DFT results

We ran r2SCAN+D3(BJ) on V₂Sn₂PtS₁₀ [P3̄m1] and found that its mean atomic volume is 20 Å^3/atom.
When SnNi₅ [Cmmm] (+2% biaxial strain in the (001) plane) is calculated with GGA-PBEsol, the mean atomic volume is 12 Å^3/atom.
We ran MACE-MPA-0 (machine-learned potential) on PtZnLa₂O₆ [C2/m] and found that its mean atomic volume is 13 Å^3/atom.
When Np2S5 [P42/nmc] is calculated with GGA-PBEsol, the mean atomic volume is 18 Å^3/atom.
When CdRb₂SiTe₄ [I4̄2m] is calculated with r²SCAN, the mean atomic volume is 36 Å^3/atom.
When Pb₂Li₂KCl₈ [P1̄] is calculated with PET-MAD-S 1.6 (machine-learned potential), the mean atomic volume is 30 Å^3/atom.
When Al₄Ir₅Hf [P4/mmm] (+1.5% uniaxial strain along [001]) is calculated with r²SCAN, the mean atomic volume is 14 Å^3/atom.
When tricalcium dinitride [C2/m] is calculated with MACE-MPA-0 (machine-learned potential), the mean atomic volume is 17 Å^3/atom.
When WRh2 [I4/mmm] is calculated with AM05, the mean atomic volume is 14 Å^3/atom.
When HfO₃ [Cmcm] is calculated with r2SCAN+D3(BJ), the mean atomic volume is 12 Å^3/atom.
When TaMn₂S₄ [C2/m] is calculated with GGA-PBEsol, the mean atomic volume is 15 Å^3/atom.
When NiTa2O6 (P42/mnm) is measured, the volume is 11.33 Å³/atom (diffraction). We ran GGA-PBEsol on nickel tantalate [Cmmm] (remark: not the ground state) and found that its mean atomic volume is 11 Å^3/atom.
When BiAsS₄ [I4̄] is calculated with SCAN+rVV10 (remark: doubtful: it relaxed to a cell whose proportions differ from the given one's by over 8%), the mean atomic volume is 26 Å^3/atom.
When NaInO2 [R-3m] is calculated with GGA-PBEsol, the mean atomic volume is 12 Å^3/atom.
When CoNbGe [Pnma] is calculated with GGA-PBEsol, the mean atomic volume is 14 Å^3/atom.
When Ga₃In₃NP₄As [P1] (-1.5% biaxial strain in the (010) plane) is calculated with PET-OMAD-S+D3(BJ) (machine-learned potential), the mean atomic volume is 20 Å^3/atom.